Calculated properties

crystal; space group; case; functional; atomic volume [Å³/atom]; lab value
WSTe; #187; -; r²SCAN+D3(BJ); 21.4; -
In6Se7; P21/m; -; PET-OMAD-S (machine-learned potential); 25.3; In6Se7 (P21): volume 25.55 Å³/atom (diffraction)
MoP; P-6m2; -; DFT-PBE; 14.5; volume 14.35 Å³/atom (diffraction)
Ni2AuAg; #25; -1% strain applied along the [100] axis; EAM (force field); 14.4; -
InLiO; #123; -; DFT-PBEsol; 13.2; -
Nb3MoS5Se3; #8; -; PBE+D3(BJ); 19.3; -
LiMnPO4; I-4; -; DFT-PBE; 12.9; LiMnPO4 (Pnma): volume 10.81 Å³/atom (diffraction)
Co2Ni3Si10; #166; -; GFN1-xTB (tight binding); 14.4; -